## B4InNP4 (#160)
SCAN+rVV10 results
remark: doubtful: the cell isn't fully relaxed
formation enthalpy: -0.18 eV per atom

## O2SeY4 (#166)
r²SCAN+D3(BJ)-ATM results
formation enthalpy: -2.29 eV per atom

## HfLu2MgO6 (#146)
PBEsol results
formation enthalpy: -3.44 eV per atom

## C4O2Se4 (P21/c)
rVV10 results
formation enthalpy: 0.00 eV per atom

## ZnPtF6 (P-31c)
r²SCAN results
formation enthalpy: -1.95 eV per atom

## Cd3Mg2Se4Te (#44)
HSE06 results
formation enthalpy: -0.98 eV per atom

## Ag2LiPd4 (#71)
HSE06 results
formation enthalpy: -0.21 eV per atom

## Al5As4InN2 (#156)
PBEsol results
formation enthalpy: -0.27 eV per atom

## MoS6SnTa (#156)
HSE06 results
remark: doubtful: it includes the strain energy of another functional's geometry
formation enthalpy: -0.62 eV per atom

## AgBi2Cu4Ni (#6)
PET-OMat-S (machine-learned potential) results
formation enthalpy: 0.13 eV per atom

## Al4CaCuPtSr (#5), ordered, space group C2
BEEF-vdW results
remark: doubtful: it includes the strain energy of another functional's geometry
formation enthalpy: -0.52 eV per atom

## Ba2Zn2Sn (C2/c)
r²SCAN+rVV10 results
remark: doubtful: it includes the strain energy of another functional's geometry
formation enthalpy: -0.41 eV per atom

## MgNZr2 (#12)
WC results
remark: doubtful: it includes the strain energy of another functional's geometry
formation enthalpy: -1.08 eV per atom

## ordered TiGa0.75Al0.25 (#25)
PET-OMat-S (machine-learned potential) results
formation enthalpy: -0.42 eV per atom

## C2TaV2 (#15)
HSE06 results
formation enthalpy: -0.65 eV per atom

## KNb2O6Y (#121)
MACE-MPA-0 (machine-learned potential) results
formation enthalpy: -2.73 eV per atom

## Au2CoSn (#123)
HSE06 results
remark: doubtful: it includes the strain energy of another functional's geometry
formation enthalpy: 0.10 eV per atom

## AgSc3Zn2 (#164)
r²SCAN results
formation enthalpy: -0.37 eV per atom

## Al4In2NdY (#123)
MACE-MPA-0 (machine-learned potential) results
formation enthalpy: -0.38 eV per atom

## HfZrAg (P4/nmm)
r²SCAN results
formation enthalpy: -0.11 eV per atom

## O4PbSr2 (#14)
r²SCAN results
formation enthalpy: -2.19 eV per atom
experimental value: O4PbSr2 (Pbam): formation enthalpy -1565 kJ/mol, or -2.317 eV/atom (powder, 298.15 K, isoperibol solution calorimetry in 6M HCl)

## CaO3P (#148)
HSE06 results
remark: doubtful: it includes the strain energy of another functional's geometry
formation enthalpy: -2.08 eV per atom

## LiMgLa2Co2Si4 (C222)
HSE06 results
remark: doubtful: it includes the strain energy of another functional's geometry
formation enthalpy: -0.58 eV per atom

## BInNbTa (#164)
PBEsol results
formation enthalpy: -0.42 eV per atom

## Ni2Co3Ge (P-3m1)
MACE-MPA-0 (machine-learned potential) results
formation enthalpy: 0.00 eV per atom

## La3Co7Pd2 (R-3m)
LDA results
remark: doubtful: it includes the strain energy of another functional's geometry
formation enthalpy: -0.08 eV per atom

## Cd3MgS2Se2 (#160)
r²SCAN results
formation enthalpy: -0.88 eV per atom

## Pt2S2Se4Ti (#156)
r²SCAN+D3(BJ) results
formation enthalpy: -0.77 eV per atom

## Bi2FeZr6 (#189)
PBEsol results
formation enthalpy: -0.38 eV per atom

## C10H24N2O4 (#12)
r²SCAN+D3(BJ) results
remark: doubtful: it includes the strain energy of another functional's geometry
formation enthalpy: -0.44 eV per atom

## AgAuEu (#12)
r²SCAN results
remark: doubtful: it includes the strain energy of another functional's geometry
formation enthalpy: -0.60 eV per atom

## ordered Zn0.5Hg0.5Se (#115)
PBEsol results
formation enthalpy: -0.41 eV per atom